Simulation summary

SevenNet-l3i5 (machine-learned potential) predicts that the Va_Se^× defect in Pb4S3Se in Fmm2 (vs. pure elements, 32 atoms/cell) has an E_form of 1.75 eV.

MS-PBEl predicts that a (100) slab of Y8ZnAl2 intermetallic in C2/m (thickness t = 8.8 Å) has a density of states within about 0.2 eV of the Fermi energy of 0.956 states/eV per atom.

GW (G0W0 from PBEsol) gives WMoS4 in Pc a calculated E_g of 1.39 eV. When WMoS4 (alloy, P63/mmc) is measured, the band gap is 1.4 eV (photoluminescence at ambient conditions).

PBEsol gives Ni2AlSiGe2 in P1 a density of states within about 0.4 eV of the Fermi energy of 0.249 states/eV per atom and a ΔH_mix relative to Ni2AlGe3 (C2221) and Ni2AlSi3 (C2221) of 9.893 meV atom⁻¹.

PBEsol predicts that a neutral Rh vacancy (next to 3 Ga and 6 U) in URhGa in P-62m (27-atom cell) has a density of states within about 0.4 eV of the Fermi energy of 1.526 states/eV per atom, a spin polarization P close to the Fermi level of 16.66 %, a net magnetic moment of the simulation cell (spin only) of 5.971 Bohr magnetons and a largest local magnetic moment (spin contribution) of 1.051 Bohr magnetons.

r2SCAN+rVV10 predicts that a (110) slab of Pb3SeTe2 in P4/nmm (thickness t = 9.6 Å) (remark: doubtful: it includes the strain energy of another functional's geometry) has a γ_surf of 0.30 J m-2.

PBEsol gives the (10-10) surface of YNi4Ga2Al in R-3m (3.5 Å film) an average distance from each atom to its closest neighbor of 2.347 Å, a slab thickness d between the centres of the outermost atoms of 3.625 Å and a closest atom–atom distance of 2.232 Å.

PBEsol predicts that a neutral B vacancy in Zr4BN3 in Pm-3m (32-atom cell) has a density of states within about 0.4 eV of the Fermi energy of 0.303 states/eV per atom.

HSE06 predicts that a (100) slab of CaRuSn intermetallic in P4/nmm (thickness t = 9.0 Å) has a calculated E_g of 0.00 eV.

PBEsol gives the Zn_Ag defect in YAgS2 (yttrium silver sulfide) in P3m1 (1 out of 9) a substitution energy E_sub of 0.49 eV.

SOGGA gives a (101) slab of Sc5Ru4Au intermetallic in P4/mmm (thickness t = 9.4 Å) a WF of 3.41 eV.

MS-PBEl predicts that the (010) surface of HT-TiPtGe in Pnma (7.7 Å film) has a WF of 4.47 eV.